At the HSE12s level, MgCd2ZnSO3 (space group Pm, monoclinic) shows a theoretical E_gap of 1.9 eV.
According to DFT (LDA), LaScO2Te (space group I4mm, tetragonal) has a formation energy per atom of -3.1 eV per atom.
According to rMS-RPBEl, Ga5Sb3Te3 (space group Pmm2, orthorhombic) has a formation energy per atom of -0.2 eV per atom.
According to rVV10+SOC, CuBrCl (space group P21/m, monoclinic) has a theoretical E_gap of 0.0 eV.
According to DFT-PBEsol, ordered ZnS0.25Se0.25Te0.5 (space group Amm2, orthorhombic) has an orientationally averaged effective hole mass (harmonic average) of 0.207 m0, a G_VRH of 26.89 GPa, a polycrystalline Young's modulus (Hill) of 70.02 GPa, a polycrystalline Poisson's ratio ν (Hill average) of 0.302 and a longitudinal sound speed in the polycrystalline material of 4.194 km/s.
At the PET-MAD-S 1.6 (machine-learned potential) level, AlBAsSb (space group Pmm2, orthorhombic) ((001)-plane biaxial strain: +0.5%) shows an elastic strain energy of 0.401 meV atom⁻¹ and a mean in-plane stress σ_∥ (positive = tensile) of 0.620 GPa.
At the HSE12s level, Ba3SrTa2O9 (barium strontium tantalum oxide) (space group P-3m1, trigonal) ((0001)-plane biaxial strain: +1%) shows a theoretical minimum vertical band gap of 5.196 eV.
According to rVV10, BiSb3S6 (space group Cm, monoclinic) has a frequency of the lowest Γ-point optical mode (negative values denote imaginary frequencies) of 46.61 cm⁻¹.
According to PET-MAD-S 1.6 (machine-learned potential), TiNbSi2 (titanium niobium silicide) (space group C2/m, monoclinic) has a frequency of the lowest Γ-point optical mode (negative values denote imaginary frequencies) of -116.2 cm⁻¹.
According to DFT (r2SCAN), Sr2ZnCd3Ge2Si2 (space group C2) has a formation energy per atom of -0.3 eV per atom.
At the optB88-vdW level, La2Rh3Ge (space group R-3m) (-1.5% biaxial strain in the (0001) plane) shows a density of states within about 0.2 eV of the Fermi energy of 0.535 states/eV per atom.
As measured, WSCl4 (P-1) at ambient pressure has a volume of 26.27 Å³/atom (diffraction). At the rVV10 level, WSCl4 (space group P-1) (at 2 GPa) shows an average volume per atom of 23 Å3/atom.